DFT results

compound	space group	case	functional	remark	result	expt.
ordered MgS0.5Te0.5	P3m1	+2% biaxial strain in the (11-20) plane, other dimensions held	GGA-PBEsol	-	calculated smallest direct gap 1.311 eV	-
4H-ZnS	P63mc	+4.5% shear strain between [11-20] and [1-100]	r2SCAN+D4	-	lowest optical phonon at the zone centre (negative if imaginary) 55.16 cm⁻¹; mean electronic relative permittivity 5.424	unstrained ZnS (phase not stated): electronic permittivity 5
WTi3Te8	P-6m2	-	rVV10	-	lowest optical phonon at the zone centre (negative if imaginary) 11.95 cm⁻¹	-
Ti2N2O	Cc	-	HSEsol	-	calculated band gap 2.52 eV	-
Hf2GeSiTe8	Pmmm	-	PET-OMAD-S (machine-learned potential)	-	volume 30.2 Å³/atom	-
ZnGe2HfO5	P3m1	-	DFT-LDA	doubtful: it includes the strain energy of another functional's geometry	formation energy -2.00 eV/atom	-
Ta5CN4	R-3m	-	GGA-PBE	-	density of states within about 0.2 eV of the Fermi level 0.373 states/eV per atom	-
YLuO3	P3m1	+2.4% uniaxial strain along [0001], other dimensions held	GW (G0W0@PBE)	doubtful: the result may have an error that comes from the set-up or the analysis	calculated band gap 4.44 eV	-
SrHfTe6	-	sheet, +4% biaxial strain in its plane	GGA-PBEsol	doubtful	work function 5.34 eV	-
Sc6GaN7	R-3m	-	r2SCAN meta-GGA	-	calculated smallest direct gap 1.554 eV	-
InGaAlSb3	Imm2	-1% uniaxial strain along [001]	PET-MAD-S 1.6 (machine-learned potential)	-	volume 31.0 Å³/atom	-
GaAlSb2	P3m1	-	PET-OMAD-S (machine-learned potential)	-	volume 28.8 Å³/atom	-
K2NiO2	I4/mmm	-3% biaxial strain in the (001) plane	r2SCAN meta-GGA	-	volume 18.8 Å³/atom	unstrained K2NiO2 (I4/mmm): volume 20.06 Å³/atom (diffraction)
hcp Cu	-	-	MEAM (force field)	without LO-TO splitting	highest zone-center phonon 219 cm-1	-
KLaTi2O6	Amm2	-	GGA-PBEsol	doubtful	electron effective mass 0.60 m_e	-
Ti6InSb	P-6m2	at 7.5 GPa	SevenNet-0 (machine-learned potential)	-	volume 17.0 Å³/atom	-
Mo3WTe8	Imm2	+2% biaxial strain in the (010) plane	rev-vdW-DF2	-	calculated band gap 0.62 eV	-
Sr2YSbO6	Fm-3m	-	r2SCAN meta-GGA	-	lattice constant a 8.311 Å; density 5.575 g/cm³; mean distance to the nearest neighbour 2.185 Å	-
D03 TaW3	-	-	r2SCAN meta-GGA	-	volume 16.2 Å³/atom	-
Sr2ZrTiO6	I4/m	-	GGA-PBE	-	formation energy -3.21 eV/atom	-
Ag2S	Cmcm	+1.2% biaxial strain in the (100) plane	GGA-PBEsol	-	calculated band gap 0.96 eV	unstrained Ag2S (P21/c): band gap 1.14 eV
Cu3In5	Pm	-0.5% biaxial strain in the (001) plane	PET-OMat-S (machine-learned potential)	-	volume 20.6 Å³/atom	-
Li2CuBi	Fm-3m	at 16 GPa	PET-MAD-S 1.6 (machine-learned potential)	-	volume 13.4 Å³/atom	-
NaCrSe2	R-3m	-	GGA-PBEsol	-	volume 20.2 Å³/atom	volume 20.50 Å³/atom (300 K, diffraction)